{"formula": "Ge3Si", "sg": "P63mc", "case": "-2.4% biaxial strain in the (0001) plane", "xc": "HSEsol", "calculated smallest direct gap [eV]": 1.181}
{"formula": "BN (boron nitride)", "sg": "P-6m2, #187", "experimental value": "BN (hexagonal (layered), P63/mmc): smallest direct gap 6.42 eV (film, 300 K, photocurrent excitation spectroscopy)", "xc": "GW (G₀W₀@PBE)", "calculated smallest direct gap [eV]": 5.899}